First-principles data

KMg4(PO4)3 [Pnnm]
functional: DFT-HSE06
calculated direct band gap: 7.00 eV

Ga₄O₈Si [#12]
functional: DFT-HSE06
calculated direct band gap: 4.62 eV
calculated fundamental gap including spin–orbit effects: 4.60 eV

MnSeO4 [Cmcm]
functional: DFT-HSE06
calculated direct band gap: 4.18 eV
crystallographic density Dx: 4.07 g/cm3
energy relative to the most stable decomposition products: 14 meV/atom
observed: density 4.175 g/cm³ (α, NiSO4 type, X-ray density)

N₆Ti₂Zn₃Zr [#33]
functional: r2SCANh
calculated direct band gap: 3.89 eV
calculated fundamental gap including spin–orbit effects: 3.44 eV
crystallographic density Dx: 5.20 g/cm3
energy relative to the most stable decomposition products: 23 meV/atom

Cu₂Nb₂O₁₂Ti₃ [#2]
functional: DFT-HSE06
calculated direct band gap: 1.79 eV
crystallographic density Dx: 4.62 g/cm3
energy relative to the most stable decomposition products: 45 meV/atom

Zn2AuInTe4 [I-4]
functional: DFT-HSE06
calculated direct band gap: 0.96 eV

RhSbSe [#198]
functional: DFT-r2SCAN
calculated direct band gap: 1.21 eV

2H epsilon-GaSe
functional: DFT-HSE06
calculated direct band gap: 1.64 eV
observed: smallest direct gap 2.13 eV (10 K, quoted from Cingolani 1988)

O₄SnZr [#31]
functional: DFT-HSE06
calculated direct band gap: 4.02 eV
calculated fundamental gap including spin–orbit effects: 4.02 eV

NaSb [#14]
functional: DFT-HSE06
calculated direct band gap: 1.10 eV
observed: band gap 0.82 eV

Na₃O₄P [#121]
functional: DFT-HSE06
calculated direct band gap: 5.89 eV

Ni2Cr2Ge2O9 [P-3c1]
functional: DFT-HSE06
calculated direct band gap: 4.59 eV
calculated fundamental gap including spin–orbit effects: 4.46 eV
crystallographic density Dx: 5.96 g/cm3
energy relative to the most stable decomposition products: 48 meV/atom

Ba₂MgSb₃Y [#194]
functional: DFT-HSE06
calculated direct band gap: 0.97 eV

Cd4TeS3 [P3m1]
functional: DFT-HSE06
calculated direct band gap: 0.76 eV

(NO)(CO2)(BF4) [Cm]
functional: DFT-HSE06
calculated direct band gap: 4.50 eV

Mg₄Se₅Zn [#160]
functional: DFT-HSE06
calculated direct band gap: 3.05 eV

O₄Y₂ [#12]
functional: DFT-HSE06
calculated direct band gap: 5.91 eV

AlB₃N₃SbSiTe [#143]
functional: DFT-HSE06
calculated direct band gap: 1.08 eV

GaN₅OP₂Si [#1]
functional: DFT-r2SCAN
calculated direct band gap: 4.70 eV

BaGaLiP₂ [#119]
functional: DFT-r2SCAN
calculated direct band gap: 0.96 eV

Al₂MgTe₄ [#38]
functional: DFT-HSE06
calculated direct band gap: 1.53 eV

Hf₅O₁₃Sc₂ [#146]
functional: DFT-HSE06
calculated direct band gap: 5.95 eV

F₂OSn₂ [#12]
functional: DFT-HSE06
calculated direct band gap: 3.71 eV
crystallographic density Dx: 4.80 g/cm3
energy relative to the most stable decomposition products: 9 meV/atom
observed: density 5.11 g/cm³ (single crystal, measured density)

zinc-blende SZn
functional: r2SCAN+rVV10
calculated direct band gap: 2.69 eV
observed: band gap 3.7 eV (zinc blende)